First-principles data

Task: estimate the PBE result for NiRhCo2 [R-3m] (on the lattice of IrRhCo2).
Answer: mean distance to the nearest neighbour 2.577 Å and mean distance from the Ni site to its 12 nearest neighbours 2.603 Å

Q: What does PBE+D3 give for B2 LaMg [Pm-3m]?
A: The volume is 29.7 Å³ per atom.
In the lab, it shows a volume of 31.17 Å³/atom (diffraction).

Q: What does HSE06@PBE give for GaBNAs [P-6m2, #187]?
A: The calculated smallest direct gap is 1.087 eV.

Q: What does PBEsol give for an isolated sheet of AgBiCl4 (+1% uniaxial strain along a shortest lattice vector)?
A: The energy relative to the unstrained cell is 0.291 meV/atom and the uniaxial stress, positive in tension is 0.241 N/m.

Q: What does PBEsol give for BaSr2Ru3O9 [P4/mmm] (-1.6% biaxial strain in the (100) plane)?
A: The density of states within about 0.4 eV of the Fermi level is 0.775 states/eV per atom, the energy relative to the unstrained cell is 7.721 meV/atom and the mean in-plane stress, positive in tension is -1.319 GPa.

Q: What does PBEsol give for an isolated sheet of SnVS2Se2?
A: The density of states within about 0.2 eV of the Fermi level is 0.379 states/eV per atom, the spin polarisation near the Fermi level is 28.37 % and the largest spin moment on one atom is 0.494 μB.

Task: estimate the GW (G₀W₀@PBE) result for α-NaOH [Cmcm].
Answer: calculated smallest direct gap 5.879 eV

Task: estimate the HSE06@PBE result for MgSn5O6 [Cm] (at 6 GPa).
Answer: calculated band gap 0.61 eV